First-principles data

The (0001) surface of hexagonal La2O3 (P-3m1) (18.1 Å film) was studied in WC, where its ionization potential (IP) equals 5.39 eV. An ultrathin sheet of hexagonal HfS2 (hafnium disulfide) (No. 194) (4L) was studied in PBE+D3(BJ), where its average nearest-neighbor distance equals 2.556 Å, its distance between the outermost atomic planes equals 21.37 Å and its mean layer spacing equals 6.080 Å. A (010)-oriented surface of orthorhombic PtZrSi2 (No. 26) (6.9 Å thick film) was studied in r2SCAN meta-GGA, where its D(E) averaged from about 0.2 eV below to about 0.2 eV above EF equals 0.641 states/eV per atom. Within r2SCAN meta-GGA, a (001)-oriented surface of tetragonal Au2Sc (No. 139) (17.6 Å thick film) is found to have a work function Φ of 4.81 eV. Within DFT (PBEsol), tetragonal MnNbBaAs2 (No. 119) is found to have a formation enthalpy of -0.67 eV per atom. Within r2SCAN meta-GGA, the Sc_In× defect in trigonal InScYN3 (No. 156) (24 atoms per supercell, pure elements as reference) is found to have a formation energy E_f of -4.26 eV. orthorhombic GeS (Pnma) was studied in DFT-LDA, where its calculated E_gap equals 0.76 eV. In the lab, it shows a band gap of 1.59 eV (single crystal, room-temperature absorption). Within DFT (PBEsol), cubic ordered LiZnAs0.25P0.75 (No. 215) is found to have a reciprocal of the direction-averaged inverse hole effective mass of 0.196 m_0, a Hill-averaged shear modulus GH of 52.23 GPa, an aggregate Young's modulus Y (VRH) of 124.7 GPa, a frequency of the highest optical mode at Γ in the computed cell of 408.8 cm-1, an energy relative to the composition-weighted average of LiZnP and LiZnAs in their F-43m forms of 3.629 meV per atom and a VRH Poisson's ratio of 0.194. Within PBE+D3(BJ), an ultrathin sheet of rhombohedral ordered In0.5Ga0.5S (No. 160) (2L) is found to have a reciprocal of the direction-averaged inverse hole effective mass of 3.791 m_0. Within r2SCAN meta-GGA, the Hg_In defect in orthorhombic AlInMgO4 (No. 74) (1 of 4 replaced) is found to have a net spin magnetic moment per cell of 0.999 μ_B and a highest spin moment of any atom of 0.169 μ_B. Within rVV10, monoclinic ordered Sn0.25Ge0.5Si0.25O2 (No. 6) (remark: doubtful: it includes the strain energy of another functional's geometry) is found to have an energy relative to the composition-weighted average of Ge3SiO8 and Sn3SiO8 in their P2/m forms of 22.97 meV per atom. The Ag_Zn defect (site 5 of 5) in monoclinic Zn5MgO6 (No. 8) (1 of 15 replaced) was studied in r2SCAN meta-GGA, where its net spin magnetic moment per cell equals 1 μ_B and its highest spin moment of any atom equals 0.264 μ_B.